Simulation summary

dhcp Au, (0001) face, 16.7 Å film by PBEsol → work function 5.38 eV; vs measured: Au (Fm-3m): work function = 5.3 eV (approximate)
Sn$_{3}$ZnO$_{4}$, sheet by HSE06@PBE (remark: doubtful) → electron affinity 2.54 eV
BAlP2 in R3m, neutral Al vacancy, 28-atom cell, from the pure elements by PET-OMat-S (machine-learned potential) → formation energy 2.42 eV
Th2Al, (101) film, about 9 Å thick by PBEsol → density of states within about 0.2 eV of the Fermi level 1.205 states/eV per atom
MoW$_{2}$Te$_{3}$SSe$_{2}$, sheet by WC (remark: doubtful) → ionization energy 4.88 eV
Mg2ZnO3 in Immm, neutral Li interstitial, 30-atom cell, from the pure elements by PBE → formation energy 3.14 eV
MoPt2-type Ni$_{2}$V, (001) face, 7.5 Å film by PBEsol → density of states within about 0.2 eV of the Fermi level 1.423 states/eV per atom
Ga$_{3}$AlAg$_{4}$O$_{8}$ in R$\bar{3}$m by PBEsol → shear modulus (Hill average) 52.33 GPa, Young's modulus (Hill average) 141.5 GPa, elastic constant C11 256.9 GPa, elastic constant C12 90.07 GPa, elastic constant C13 82.18 GPa, elastic constant C33 452.2 GPa
diamond cubic Si in Fd$\bar{3}$m, substitutional As (AsSi), 1 in 54 by PBEsol → lattice constant a 5.435 Å, mean distance from the doped site to its 4 nearest neighbours 2.428 Å, change in volume per atom -0.023 %
GeSi$_{2}$N$_{4}$ in Pm, Se replacing N (SeN) (site 6 of 8), 1 in 16 by revPBE+D3(BJ) → net spin moment of the cell 1 μB, largest spin moment on one atom 0.079 μB
(010) Hf$_4$ZnSn surface in C2/m, No. 12, t$_{film}$ = 5.4 Å by PBEsol → density of states within about 0.2 eV of the Fermi level 1.035 states/eV per atom
L10 AgSbTe$_{2}$ by LAK → density of states within about 0.4 eV of the Fermi level 0.400 states/eV per atom
HgCd$_{2}$SeTe$_{2}$ in P3m1, neutral Te vacancy (VTe) (next to 3 Cd and 1 Hg), 24-atom cell by HSE06+D3(BJ) → computed widest gap near the Fermi level 1.069 eV, computed gap between filled and empty levels 1.069 eV
NbTiN$_{2}$ in I4$_{1}$/amd, (001) face, 4.3 Å film by PBE → surface energy 1.15 J/m2
TiHfO$_{4}$ in I$\bar{4}$m2, (100) face, 7.8 Å film by PBEsol → electron affinity 3.85 eV
Al2AsP in P-4m2, neutral P vacancy, 32-atom cell by rSCAN → net spin moment of the cell 1 μB, largest spin moment on one atom 0.051 μB
TaTe4 in P4/mcc, (110) surface, 13.8 Å film by PBEsol → surface energy 0.29 J/m2
rhombohedral P by LDA → bulk modulus 60 GPa; vs measured: bulk modulus = 46 GPa (rhombohedral, powder, high-pressure phase, extrapolated to zero pressure, diamond anvil XRD)
WMoSeS3 in P3m1 by PBE+D3(BJ) → volume 17.9 Å³/atom
mitrofanovite Pt$_{3}$Te$_{4}$, Br replacing Te (BrTe) (site 2 of 2), 1 in 16 by PBE+D3(BJ) → substitution energy 0.39 eV
Hf$_{3}$WSe$_{8}$ in Pmm2 by rev-vdW-DF2 → formation energy -0.97 eV/atom
SrMn2As2 in P-3m1, neutral As vacancy, under -1.6% of biaxial strain in the (0001) plane (on the ordered crystal's own axes), 30-atom cell, from the pure elements by LDA (remark: doubtful: it includes the strain energy of another functional's geometry) → formation energy 4.00 eV
zinc blende AlP by r²SCAN+rVV10 → computed band gap 1.91 eV; vs measured: band gap = 2.5 eV
CSi3 in P3m1, (11-20) surface, 5.1 Å film by LDA (remark: doubtful: it includes the strain energy of another functional's geometry) → surface energy 1.22 J/m2